{"compound": "SrPdAg", "space_group": "P-6m2", "method": "r2SCAN", "volume [A^3/atom]": 24.9}
{"compound": "FPdSe", "space_group": "P42/mmc", "method": "r²SCAN+rVV10", "volume [A^3/atom]": 19.8}
{"compound": "H3I3OPb", "space_group": "R-3", "method": "r2SCAN", "volume [A^3/atom]": 28.9}
{"compound": "calcium nickel germanide (CaNi2Ge2)", "space_group": "I4/mmm", "method": "PBEsol", "volume [A^3/atom]": 16.1}
{"compound": "O8PSm2V", "space_group": "C2/m", "method": "r2SCAN", "volume [A^3/atom]": 13.3}
{"compound": "I2NbSe2", "space_group": "P-1", "method": "r²SCAN+rVV10", "volume [A^3/atom]": 30.3}
{"compound": "B6O12RbTa", "space_group": "R3", "method": "r²SCAN+rVV10", "volume [A^3/atom]": 12.6}
{"compound": "SrBi", "space_group": "Fm-3m", "method": "r2SCAN", "volume [A^3/atom]": 40.2}
{"compound": "RaPt", "space_group": "Pm-3m", "method": "PBE", "volume [A^3/atom]": 30.6}
{"compound": "Nb5W intermetallic", "space_group": "P-3m1", "method": "r2SCAN", "volume [A^3/atom]": 17.6}
{"compound": "lithium cobalt oxide (LiCo3O4)", "space_group": "Cmmm", "method": "r²SCAN+U", "volume [A^3/atom]": 9.3}
{"compound": "Ni3In2Ga intermetallic", "space_group": "P6/mmm", "method": "r2SCAN", "volume [A^3/atom]": 16.1}
{"compound": "lithium nickel nitride (Li5NiN2)", "space_group": "P2/m", "method": "r2SCAN", "volume [A^3/atom]": 10.4}
{"compound": "B2PV2", "space_group": "P-6m2", "method": "r2SCAN", "volume [A^3/atom]": 9.8}
{"compound": "N2SeZr2", "space_group": "P63/mmc", "method": "r2SCAN", "volume [A^3/atom]": 15.3}
{"compound": "yttrium scandium telluride (YScTe3)", "space_group": "R3m", "method": "optB86b-vdW", "volume [A^3/atom]": 31.5}
{"compound": "NiRuBe2 intermetallic", "space_group": "Fm-3m", "method": "r2SCAN", "volume [A^3/atom]": 9.7}
{"compound": "lithium chromium titanium sulfide (LiCrTiS4)", "space_group": "P2/m", "method": "r²SCAN+rVV10", "volume [A^3/atom]": 17.6}
{"compound": "BaCN2", "space_group": "R-3m", "method": "PBEsol", "volume [A^3/atom]": 19.9}
{"compound": "O6RbTeV", "space_group": "P1", "method": "r2SCAN", "volume [A^3/atom]": 14.1}
{"compound": "ScGa3Al2 intermetallic", "space_group": "P-3m1", "method": "r2SCAN", "volume [A^3/atom]": 16.8}
{"compound": "BKO2", "space_group": "Pnma", "measured": "BKO2 (R-3c): volume 14.37 Å³/atom (diffraction)", "method": "r2SCAN", "volume [A^3/atom]": 14.3}
{"compound": "scandium aluminum selenide (ScAlSe3)", "space_group": "Pm", "method": "rev-vdW-DF2", "volume [A^3/atom]": 25.5}
{"compound": "platinum gallium silicide (PtGaSi)", "space_group": "F-43m", "method": "r2SCAN", "volume [A^3/atom]": 16.7}
{"compound": "Ca2Al3Si4", "space_group": "Cmc21", "method": "r2SCAN", "volume [A^3/atom]": 18.7}
{"compound": "O8S3", "space_group": "P1", "method": "r²SCAN+rVV10", "volume [A^3/atom]": 15.9}
{"compound": "Ca2Pd3Al intermetallic", "space_group": "R-3m", "method": "r2SCAN", "volume [A^3/atom]": 18.9}
{"compound": "GeS5Sr4", "space_group": "P21/m", "method": "r2SCAN", "volume [A^3/atom]": 28.0}
{"compound": "eulytine-type Bi4Ge3O12", "measured": "volume 15.22 Å³/atom (diffraction)", "method": "r2SCAN", "volume [A^3/atom]": 15.4}
{"compound": "AlC2LiN4", "space_group": "P2/m", "method": "r²SCAN+rVV10", "volume [A^3/atom]": 9.7}
{"compound": "BrHfISe", "space_group": "Pnma", "method": "r²SCAN+rVV10", "volume [A^3/atom]": 31.8}
{"compound": "Li2MoO3S", "space_group": "Pmn21", "method": "r²SCAN+rVV10", "volume [A^3/atom]": 16.1}